ordered LaCuSe1.5S0.5 in P2_1 by HSE06 hybrid DFT -> calculated minimum direct band gap 1.72 eV, calculated electronic band gap E_g with SOC included 1.66 eV
Gd2RuO6 in P-3, (0001) surface by r2SCAN meta-GGA -> E_surf 0.86 J m-2
Zr24IrO47 in P1, neutral O-site vacancy (VO) by r2SCAN meta-GGA -> vacancy-induced change in total magnetic moment 0.00 Bohr magnetons
K7AgSi4O12 in Pm by r2SCAN meta-GGA -> magnetic moment 0.00 μ_B/atom
orthorhombic CaSiN2 by HSE06 hybrid DFT -> calculated minimum direct band gap 4.90 eV [measured: optical gap 4.5 eV (at an unstated temperature, by diffuse reflectance)]
CsZn2ScS4 in P-3m1 by r²SCAN+rVV10 -> weighted surface energy of the Wulff shape 0.54 J m-2, Wulff area fraction of the main facet family 59 %, flatness of the Wulff construction 1, elongation of the Wulff shape 1.06, Wulff shape sphericity Ψ 0.89, ΔE_f (5 nm particle) -1.356 eV per atom
MgPH in C2, Na-for-Mg substitution (NaMg) by r²SCAN, against HSE06's band edges -> acceptor ionization energy 0.43 eV, distance of the deepest charge transition level from the closer band edge 0.43 eV
Ca11LaYPd11F72 in P1 by a learned potential, on a structure that the potential relaxed and DFT didn't -> volume after relaxation with a machine-learning interatomic potential instead of DFT 13.89 Å³ per atom, MLFF formation energy E_form of the MLFF-optimised structure without DFT re-optimisation -2.540 eV per atom, ML-potential decomposition energy (negative if stable, structure relaxed by the potential and not by DFT) 30 meV/atom
Ba3Mo2O9 in R-3c by r2SCAN meta-GGA -> crystallographic density D_x 6.02 g/cm^3, energy above the lowest-energy combination of other phases 8 meV/atom, E_coh per atom 5.86 eV per atom
TaMoO4 in Pbcn by HSE06 hybrid DFT -> maximum local magnetic moment 1.17 Bohr magnetons, magnetization 0.00 T
TlAlTiGeO6 in C2 by HSE06 hybrid DFT -> calculated minimum direct band gap 5.55 eV, calculated electronic band gap E_g with SOC included 5.30 eV
Pd3Cu22Ag2Au9 in C2/m by r2SCAN meta-GGA -> crystallographic density D_x 12.49 g/cm^3, energy above the lowest-energy combination of other phases 33 meV/atom, E_coh per atom 3.78 eV per atom, Fermi-level density of states 0.25 per eV per atom
In4Al2O9 in Cmcm by the study of doping limits (r²SCAN, against HSE06's band edges) -> n-type pinning energy below the CBM -1.14 eV
Mg4Se3S in Pm-3m by DD-RSH-CAM with spin-orbit coupling -> calculated excess of the smallest direct bandgap over the fundamental bandgap at the DD-RSH-CAM level 0.00 eV
GaNb4S8 in R3m, (01-12) surface by r2SCAN meta-GGA -> E_surf 0.44 J m-2
Cs2Ba4Sc20Hf2Ge6N17 in I4/mmm by GGA-PBEsol -> heat of formation -1.53 eV per atom